Calculated properties

Compound & Space group & System & Method & Volume per atom [Å^3/atom] & expt. \\
\hline
pyrite platinum pernitride & - & +0.8% (001) biaxial strain & r2SCAN+D3(BJ)+SOC & 9.4 & - \\
calcium tantalum cobalt silicide (Ca₂TaCo₄Si₃) & P-4m2 & - & SevenNet-0 (machine-learned potential) & 15.7 & - \\
Ba-La-Ir compound BaLa₂Ir & R-3m & -0.5% (0001) biaxial strain & PBEsol & 38.2 & - \\
ReS₂Se₄Ta₂ & P3m1 & - & vdW-DF2 & 24.0 & - \\
As₂BGa₂P & Imm2 & +3% (001) biaxial strain & LDA & 18.9 & - \\
S₄Sn₂Te₂Zr & P-3m1 & - & vdW-DF3-opt2 & 25.5 & - \\
Li2GeF6 & P321 & - & PBEsol & 10.5 & volume = 10.48 Å³/atom (diffraction) \\
titanium palladium nickel silicide (Ti₂PdNiSi₄) & Pm & uniaxially strained by -2.4% along [010] & BEEF-vdW & 14.0 & - \\
Sc4SiGe3 & Cm & - & PBEsol & 18.3 & - \\
PtIr2Si2 & P-3m1 & - & r2SCAN & 14.6 & - \\
FeGa₄Mn₄Ni₄Ru₃ & P-43m & uniaxially strained by +1.5% along [111] & r2SCAN & 12.6 & - \\
Co-Sn compound CoSn₄ & P4/nbm & +0.5% (001) biaxial strain & HISS & 21.9 & - \\
Nb2CrAg & P4/mmm & - & r2SCAN & 16.4 & - \\
Ta-Co-Ag-Al compound TaCoAg₂Al₄ & P4/mmm & - & PBEsol & 15.2 & - \\
W-Cr-Os compound WCrOs & Imma & - & r2SCAN & 14.0 & - \\
magnesium nickel silicide (Mg₂Ni₃Si) & R-3m & uniaxially strained by -2% along [0001] & r2SCAN & 12.8 & - \\